r²SCAN+rVV10 gives Al₂NP (space group R3m, No. 160) (remark: without LO-TO splitting) a highest Γ-point phonon frequency of 664 cm-1.
r²SCAN gives K₃TaO₈ (space group I-42m, No. 121) (biaxial ε∥ = +0.75%, (001) plane) (remark: without LO-TO splitting) a highest Γ-point phonon frequency of 901 cm-1. As measured, unstrained K3TaO8 (I-42m) has a highest zone-centre phonon of 833 cm⁻¹ (powder, room-temperature Raman).
PET-OMat-S (machine-learned potential) gives Mn₆Cd₂CN (space group P4/mmm, No. 123) (remark: without LO-TO splitting) a highest Γ-point phonon frequency of 568 cm-1.
PET-OMat-S (machine-learned potential) gives ZrGeSi₂O₈ (space group P3m1, No. 156) (remark: without LO-TO splitting) a highest Γ-point phonon frequency of 1183 cm-1.
PET-OMAD-S (machine-learned potential) gives NaYAsBr (space group R3m, No. 160) (biaxial ε∥ = -2%, (0001) plane) (remark: without LO-TO splitting) a highest Γ-point phonon frequency of 218 cm-1.
SevenNet-l3i5 (machine-learned potential) gives BaZnOSe (space group Pm) (remark: without LO-TO splitting) a highest Γ-point phonon frequency of 530 cm-1.
rev-vdW-DF2 predicts that boron nitride (space group Fmm2, No. 42) (uniaxial [100] strain of +2.4%, laterally clamped) (remark: without LO-TO splitting) has a highest Γ-point phonon frequency of 1294 cm-1. In the lab, unstrained BN (hexagonal, AA' stacking, P63/mmc) shows a highest zone-centre phonon of 1367 cm⁻¹ (infrared spectroscopy).
GGA-PBEsol predicts that barium aluminum niobate (space group Fm-3m, No. 225) (remark: without LO-TO splitting) has a highest Γ-point phonon frequency of 760 cm-1.
GGA-PBEsol predicts that In₂GaSbAs₂ (space group P3m1, No. 156) (remark: without LO-TO splitting) has a highest Γ-point phonon frequency of 247 cm-1.
PET-OMat-S+D3(BJ) (machine-learned potential) gives MoSSe (space group P6₃mc, No. 186) (remark: without LO-TO splitting) a highest Γ-point phonon frequency of 438 cm-1. In the lab, MoSSe (Janus 2H-type monolayer, P3m1) shows a highest zone-centre phonon of 444 cm⁻¹ (monolayer, 10 K, Raman).
MACE-MPA-0 (machine-learned potential) gives NiAg3 (space group P4/mmm) (-0.5% uniaxial strain along [110]) (remark: without LO-TO splitting) a highest Γ-point phonon frequency of 178 cm-1.
GFN1-xTB (tight binding) gives SiGe (space group Fmmm) (remark: without LO-TO splitting) a highest Γ-point phonon frequency of 442 cm-1. Measurements on Si0.5Ge0.5 (diamond-type random alloy, Fd-3m) find a highest zone-centre phonon of 490 cm⁻¹ (film, 300 K, Raman scattering).